Computed values

optB86b-vdW predicts that ZnGaPS [R3m] has a heat of formation of -0.61 eV atom⁻¹.

As measured, Ti2N (P42/mnm) has a formation enthalpy of -397.4 kJ/mol, or -1.373 eV/atom (handbook value quoted as experimental). r2SCAN gives Ti2N [Fd-3m] a heat of formation of -1.37 eV atom⁻¹.

HSE06 predicts that NaAgCl4 [P21/c] has a calculated smallest valence-to-conduction band separation at the same k-point of 1.89 eV and a calculated band-gap energy (incl. SOC) of 1.89 eV.

Measurements on AgInSnS4 (spinel, Fd-3m) find a density of 4.923 g/cm³ (X-ray density). r2SCAN gives AgInSnS4 [Imma] a density of 4.92 g/cc, an energy above the convex hull of competing phases of -22 meV atom⁻¹ and a cohesive energy (E_coh) of 3.47 eV atom⁻¹.

r2SCAN gives the (201) surface of Ca4Ni2RuC5 [C2/m] a surface energy of 1.11 J/m².

AMSET without the carriers' screening of phonons (r²SCAN's bands fitted to HSE06's, with spin-orbit coupling) predicts that Cu2ZnGeSe2S2 [C2] has an AMSET electron drift mobility at T = 600 K of 245 cm²/Vs, a (S²σ)_max (n-type, T = 600 K, AMSET) of 11.7 μW/(cm K²), a Seebeck coefficient calculated with AMSET at 600 K and an electron concentration of 10¹⁹ cm⁻³ of -196 μV K⁻¹, a peak n-type ZT at 600 K with an assumed lattice thermal conductivity of 0.41, a second-best-axis μ_n at 600 K computed with AMSET of 249 cm²/Vs and a 1/τ_POP (electrons, pure crystal, 600 K) of 32.8 per ps.

an optimally tuned hybrid with spin-orbit coupling gives wurtzite-derived Zn3MoN4 a calculated energy gap of 3.22 eV.

r²SCANh predicts that BaSr2O3 [P-3m1] has a high-frequency dielectric constant of 3.53, a frequency of the softest optical mode at the Brillouin-zone center of 68 1/cm and a max. Gamma-point phonon frequency (incl. LO/TO splitting) of 456 1/cm.

r2SCAN predicts that beta-MoNi4 has a heat of formation of -0.04 eV atom⁻¹.

Slack's formula on r²SCAN's elastic constants predicts that CaSc2O4 [Pnma] has a lattice thermal conductivity estimated with the Slack equation at 300 K of 10.7 W m⁻¹ K⁻¹.

r2SCAN gives the (102) surface of BaAgGa6 [P4/mmm] a surface energy of 0.84 J/m².

r²SCAN+rVV10 gives CuInSeS [I212121] a shear elastic modulus of 25 GPa and a Young's modulus of elasticity of 66 GPa.